* vanadium(III) oxide bromide in Pmmn, orthorhombic, ultrathin sheet, 2 layers thick: PBE+D3(BJ) WF 4.9 eV
* HfZrCN in R3m: GGA-PBEsol average volume per atom 12 A^3/atom
* ZrWC in P3m1, trigonal: PET-MAD-S 1.6 (machine-learned potential) bulk modulus B 209 GPa
* BaSrPt2Sb6(110) surface in Amm2, orthorhombic, film 10.6 angstroms in thickness: GGA-PBE average nearest-neighbor distance ⟨dNN⟩ 2.846 Å, film thickness (nucleus to nucleus) 8.548 Å, minimum nearest-neighbour distance 2.614 Å
* ferroelectric LiNbO3 in R3c, (11-20) surface, 10.3 Å film: GGA-PBE (remark: doubtful: it includes the strain energy of another functional's geometry) γ_surf 0.9 J m-2
* cubic calcium difluoride(111) surface, film 9.4 angstroms in thickness: r²SCAN conduction band minimum below the vacuum level 0.9 eV
* MnFe3(11-20) surface in P-6m2, hexagonal, film 4.9 angstroms in thickness: PW91 (remark: doubtful: it includes the strain energy of another functional's geometry) γ_surf 3.9 J m-2
* rock-salt AgCl in Fm-3m, (110) surface, 21.2 Å film: GGA-PBEsol average nearest-neighbor distance ⟨dNN⟩ 2.681 Å, film thickness (nucleus to nucleus) 19.35 Å, minimum nearest-neighbour distance 2.608 Å
* KNaLi2Se2 in P4mm, tetragonal, P_Se (site 1 of 2), 25% P-doped, under +1% (001) epitaxial strain: GGA-PBEsol net μ_spin per cell 1 μB, maximum atom-resolved spin moment 0.718 μB
* SnGe2SeTe2 in Cm, monoclinic, P_Te (site 1 of 2), 1 in every 8 substituted: revPBE (remark: doubtful: it includes the strain energy of another functional's geometry) energy of substitution 0.9 eV
* matlockite-type CaFBr, O_i⁰, 24-atom cell, chemical potentials of the pure elements: PBEsol+D3 (remark: doubtful: it includes the strain energy of another functional's geometry) E_f 0.5 eV
* zinc-blende aluminium nitride: PET-OMat-S+D3(BJ) (machine-learned potential) G_Hill 126.7 GPa, E_VRH 313.4 GPa, elastic stiffness coefficient c11 297.0 GPa, elastic stiffness coefficient c12 148.9 GPa, elastic stiffness coefficient c44 181.5 GPa, νH 0.236 [measured: AlN (P63mc): shear modulus = 130 GPa (polycrystal, ultrasonic), Poisson's ratio = 0.24 (ceramic, substrate material); AlN (hexagonal, P63mc): Young's modulus = 350 GPa (ceramic)]
* Y2Sc2InN5(100) surface in C2/m, monoclinic, film 4.8 angstroms in thickness: PET-MAD-S 1.6+D3(BJ) (machine-learned potential) γ_surf 3.5 J m-2
* YLuTa2O8 in P2, monoclinic: GGA-PBE mass density 8.342 g cm⁻³, average nearest-neighbor distance ⟨dNN⟩ 1.984 Å, unit cell dimension a 5.113 Å, unit-cell parameter b 5.573 Å, c 5.294 Å, β (conventional cell) 95.87 degrees
* TaNbSb2 in Imm2, (010) surface, 5.6 Å film: GGA-PBE WF 4.2 eV
* ZrTiAl2Sb2 in F222, neutral Zr vacancy, 36-atom cell, from the pure elements: GGA-PBE E_f 2.8 eV
* manganese monophosphide(001) surface in Pnma, orthorhombic, film 8.7 angstroms in thickness: GGA-PBEsol electronic DOS in a window of about ±0.2 eV centered on the Fermi energy 0.742 states/eV per atom, spin polarization near EF -17.01 %, maximum atom-resolved spin moment 2.041 μB
* NiAl2 in I4/mmm, tetragonal, V_Ni⁰, 27-site supercell, μ_Ni at the Ni-rich limit: GGA-PBEsol E_f 1.8 eV
* InGaNAs in R3m, (11-20) surface, 3.6 Å film: GGA-PBEsol calculated band gap 1.3 eV
* NbW2SiGe5 in Cm, monoclinic: GGA-PBEsol average volume per atom 15 A^3/atom
* CsK3Se6 in Cm, monoclinic: HSE06 calculated band gap 1.6 eV
* HgZnSe2 in P3m1: Stillinger-Weber (force field) elastic stiffness coefficient c44 17.42 GPa, νH 0.331, isotropic aggregate VP 3.573 km/s, transverse acoustic velocity vT in polycrystalline form 1.797 km/s, Debye temperature derived from elastic moduli 204.5 K
* MgPb3I8 in P2/m, sheet, 2 layers: HSE06@PBE calculated band gap 3.2 eV
* GaBP2(100) surface in P-4m2, tetragonal, film 8.8 angstroms in thickness: MACE-MPA-0 (machine-learned potential) γ_surf 0.7 J m-2